Computed values

## Ti2SSe2Te (space group P3m1, trigonal)
rVV10 results
C44: 5.17 GPa

## ZrGeN2 (space group R-3m)
PET-OMat-S (machine-learned potential) results
C44: 62.23 GPa

## InB4AlN6 (space group P3m1)
PET-OMat-S (machine-learned potential) results
C44: 175.0 GPa
Poisson's ratio from the Hill-averaged bulk and shear moduli: 0.206
longitudinal wave speed cL in a polycrystal: 10.22 km s⁻¹
vt (polycrystal): 6.216 km s⁻¹
elastic-constant Debye temperature TD: 1016 K

## Hg6SeS2Te3 (space group P31m, trigonal)
Stillinger-Weber (force field) results
C44: 15.64 GPa

## MgCu2Zn2O5 (space group R3m)
MACE-MPA-0 (machine-learned potential) results
C44: 23.73 GPa

## MgCoO2 (space group P3m1)
rigid-ion Morse (force field) results
C44: 39.94 GPa
Poisson's ratio from the Hill-averaged bulk and shear moduli: 0.377
longitudinal wave speed cL in a polycrystal: 6.329 km s⁻¹
vt (polycrystal): 2.811 km s⁻¹
elastic-constant Debye temperature TD: 412.3 K

## Pd (palladium)
GGA-PBE results
C44: 65.18 GPa
Poisson's ratio from the Hill-averaged bulk and shear moduli: 0.381
longitudinal wave speed cL in a polycrystal: 4.469 km s⁻¹
vt (polycrystal): 1.960 km s⁻¹
elastic-constant Debye temperature TD: 265.0 K
experiment: C44 = 72 GPa (single crystal), Poisson's ratio = 0.39 (polycrystal, 295 K), longitudinal speed of sound = 4.599 km/s (298 K, quasi-isotropic), transverse speed of sound = 1900 m/s (fcc), Debye temperature = 275 K (fcc, 298 K, calorimetric)

## CdHg3Zn2Se6 (space group P3m1, trigonal)
Stillinger-Weber (force field) results
C44: 18.06 GPa
Poisson's ratio from the Hill-averaged bulk and shear moduli: 0.323
longitudinal wave speed cL in a polycrystal: 3.532 km s⁻¹
vt (polycrystal): 1.807 km s⁻¹
elastic-constant Debye temperature TD: 203.1 K

## RuCoPtIr (space group P4mm, tetragonal)
SevenNet-0 (machine-learned potential) results
C44: 33.84 GPa
Poisson's ratio from the Hill-averaged bulk and shear moduli: 0.378
longitudinal wave speed cL in a polycrystal: 3.698 km s⁻¹
vt (polycrystal): 1.640 km s⁻¹
elastic-constant Debye temperature TD: 227.5 K

## InAl4AsSb4 (space group R3m)
MACE-MPA-0 (machine-learned potential) results
C44: 19.91 GPa

## B2 MgAg (space group Pm-3m, cubic)
GGA-PBEsol results
C44: 56.28 GPa
experiment: C44 = 47.5 GPa (at 300 K, by ultrasonic pulse-echo, on a single crystal)

## Hf2SnSiO8 (space group I-4m2, tetragonal)
MACE-MPA-0 (machine-learned potential) results
C44: 28.40 GPa
Poisson's ratio from the Hill-averaged bulk and shear moduli: 0.378
longitudinal wave speed cL in a polycrystal: 6.142 km s⁻¹
vt (polycrystal): 2.718 km s⁻¹
elastic-constant Debye temperature TD: 395.9 K

## WMoN2 (space group P3m1, trigonal)
PET-OMat-S (machine-learned potential) results
C44: 208.7 GPa

## Co2AgCu2 (space group R-3m, rhombohedral)
EAM (force field) results
C44: 28.83 GPa
Poisson's ratio from the Hill-averaged bulk and shear moduli: 0.371
longitudinal wave speed cL in a polycrystal: 4.425 km s⁻¹
vt (polycrystal): 2.005 km s⁻¹
elastic-constant Debye temperature TD: 286.8 K

## Mn6RuPtC2 (space group P4/mmm)
SevenNet-l3i5 (machine-learned potential) results
C44: 45.10 GPa

## Zr5NbN6 (space group P-3m1)
MACE-MPA-0 (machine-learned potential) results
C44: 145.6 GPa
Poisson's ratio from the Hill-averaged bulk and shear moduli: 0.304
longitudinal wave speed cL in a polycrystal: 7.531 km s⁻¹
vt (polycrystal): 3.997 km s⁻¹
elastic-constant Debye temperature TD: 580.6 K

## 2H-copper indium oxide
vdW-DF2 results
remark: doubtful
C44: 17.67 GPa
Poisson's ratio from the Hill-averaged bulk and shear moduli: 0.349
longitudinal wave speed cL in a polycrystal: 5.047 km s⁻¹
vt (polycrystal): 2.428 km s⁻¹
elastic-constant Debye temperature TD: 326.6 K

## Rb5Sr2As3 (space group I4/mmm, tetragonal)
MACE-MPA-0 (machine-learned potential) results
C44: 8.41 GPa
Poisson's ratio from the Hill-averaged bulk and shear moduli: 0.259
longitudinal wave speed cL in a polycrystal: 2.941 km s⁻¹
vt (polycrystal): 1.677 km s⁻¹
elastic-constant Debye temperature TD: 163.0 K

## InAl2As3 (space group P3m1)
SevenNet-l3i5 (machine-learned potential) results
C44: 24.70 GPa

## InGa3P4 (space group P-4m2, tetragonal)
PET-OMat-S+D3(BJ) (machine-learned potential) results
C44: 54.29 GPa
Poisson's ratio from the Hill-averaged bulk and shear moduli: 0.266
Vickers hardness predicted by an empirical model: 6.358 GPa
longitudinal wave speed cL in a polycrystal: 5.523 km s⁻¹
vt (polycrystal): 3.117 km s⁻¹
elastic-constant Debye temperature TD: 371.5 K

## InN (indium mononitride)
rev-vdW-DF2 results
remark: doubtful
C44: 44.08 GPa
Poisson's ratio from the Hill-averaged bulk and shear moduli: 0.320
Vickers hardness predicted by an empirical model: 7.631 GPa
longitudinal wave speed cL in a polycrystal: 5.372 km s⁻¹
vt (polycrystal): 2.763 km s⁻¹
elastic-constant Debye temperature TD: 364.4 K
experiment: Vickers hardness = 11.2 GPa, Debye temperature = 660 K (298 K); InN (P63mc): C44 = 55 GPa (film, grazing-incidence inelastic x-ray scattering)

## Hf3Ta3Al2C4 (space group P3m1)
MACE-MPA-0 (machine-learned potential) results
C44: 112.4 GPa
Poisson's ratio from the Hill-averaged bulk and shear moduli: 0.241
longitudinal wave speed cL in a polycrystal: 5.485 km s⁻¹
vt (polycrystal): 3.205 km s⁻¹
elastic-constant Debye temperature TD: 437.2 K

## RbCu4Te3 (space group P4/mmm, tetragonal)
PET-MAD-S 1.6 (machine-learned potential) results
C44: 8.27 GPa
Poisson's ratio from the Hill-averaged bulk and shear moduli: 0.390
longitudinal wave speed cL in a polycrystal: 2.832 km s⁻¹
vt (polycrystal): 1.202 km s⁻¹
elastic-constant Debye temperature TD: 140.6 K

## B2NP (space group P3m1, trigonal)
GGA-PBEsol results
C44: 167.4 GPa

## HfCrN2 (space group P4/mmm, tetragonal)
PET-OMat-S (machine-learned potential) results
C44: 92.01 GPa
Poisson's ratio from the Hill-averaged bulk and shear moduli: 0.256
longitudinal wave speed cL in a polycrystal: 6.197 km s⁻¹
vt (polycrystal): 3.547 km s⁻¹
elastic-constant Debye temperature TD: 534.3 K

## SnSi4CGe4 (space group R3m)
PET-MAD-S 1.6 (machine-learned potential) results
C44: 38.08 GPa
Poisson's ratio from the Hill-averaged bulk and shear moduli: 0.281
Vickers hardness predicted by an empirical model: 6.165 GPa
longitudinal wave speed cL in a polycrystal: 5.547 km s⁻¹
vt (polycrystal): 3.062 km s⁻¹
elastic-constant Debye temperature TD: 372.1 K

## Fe2Co3Pt3 (space group P-4m2)
EAM (force field) results
C44: 88.69 GPa

## TlAlPAs (space group P3m1, trigonal)
MACE-MPA-0 (machine-learned potential) results
C44: 18.62 GPa

## K (elemental potassium) (space group Im-3m, cubic)
vdW-DF results
C44: 4.07 GPa
Poisson's ratio from the Hill-averaged bulk and shear moduli: 0.324
experiment: C44 = 1.88 GPa (cubic, single crystal, 295 K), Poisson's ratio = 0.35 (bcc)

## CdHgZnTe3 (space group P3m1, trigonal)
PET-OMat-S+D3(BJ) (machine-learned potential) results
C44: 12.11 GPa
Poisson's ratio from the Hill-averaged bulk and shear moduli: 0.346
longitudinal wave speed cL in a polycrystal: 3.049 km s⁻¹
vt (polycrystal): 1.478 km s⁻¹
elastic-constant Debye temperature TD: 154.8 K

## rock-salt HfN (space group Fm-3m)
GGA-PBEsol results
C44: 122.7 GPa
Poisson's ratio from the Hill-averaged bulk and shear moduli: 0.259
longitudinal wave speed cL in a polycrystal: 6.062 km s⁻¹
vt (polycrystal): 3.458 km s⁻¹
elastic-constant Debye temperature TD: 509.7 K
experiment: C44 = 150 GPa (295 K, neutron scattering), Poisson's ratio = 0.25 (cubic), Debye temperature = 421 K (B1, calorimetric, computed per mole of metal atoms, not per mole of all atoms, low-temperature specific heat)

## Sn (elemental tin) (space group Pm-3m, cubic)
GGA-PBE results
C44: 3.96 GPa
Poisson's ratio from the Hill-averaged bulk and shear moduli: 0.372
experiment: Sn (tetragonal, I41/amd): Poisson's ratio = 0.33 (298 K)